{"compound": "TiSi3NbC5", "space_group": "P3m1", "method": "MACE-MPA-0 (machine-learned potential)", "remark": "without LO-TO splitting", "maximum zone-center phonon frequency (no LO-TO splitting) [cm⁻¹]": 771}
{"compound": "SnPtSSe3", "space_group": "Cm", "method": "r2SCAN+D3(BJ)", "lowest photon energy hν with α ≥ 10 μm⁻¹ [eV]": 1.484, "reflectivity R(λ = 589 nm) [%]": 38.32, "refractive index at a wavelength of 589 nm": 3.748, "imaginary part of the refractive index at 589 nm": 1.329, "refractive index at a wavelength of 193 nm": 2.006, "imaginary part of the refractive index at 193 nm": 2.079}
{"compound": "Hf2O3", "space_group": "C2/m", "method": "HSE12", "computed band gap [eV]": 0.00}
{"compound": "Sr2Cu2O5", "space_group": "Pbam", "system": "-1.2% uniaxial strain along [100]", "method": "DFT-PBEsol", "computed band gap [eV]": 0.00}
{"compound": "RuNiPtTi", "space_group": "F-43m", "method": "DFT-PBEsol", "net magnetization [μB/atom]": 0.19}
{"compound": "MnO", "space_group": "P63mc", "method": "DFT (r2SCAN)", "volume per atom [Å3/atom]": 13.6, "measured": "MnO (Fm-3m): volume = 10.96 Å³/atom (diffraction)"}
{"compound": "geikielite (MgTiO3)", "space_group": "R-3", "system": "ε_[0001] = -4.5%, uniaxial", "method": "DFT (r2SCAN)", "strain energy E_s [meV/atom]": 17.09, "applied uniaxial stress (σ > 0 for tension) [GPa]": -11.53}
{"compound": "CuNiO2", "space_group": "Pmmm", "method": "DFT (r2SCAN)", "lattice parameter a [angstrom]": 2.799, "b lattice parameter [angstrom]": 2.870, "unit-cell parameter c [angstrom]": 15.18, "density ρ [g/cm³]": 6.300, "average nearest-neighbor distance ⟨d_NN⟩ [angstrom]": 1.890, "shortest Ni–neighbor distance in the first coordination shell [angstrom]": 1.864}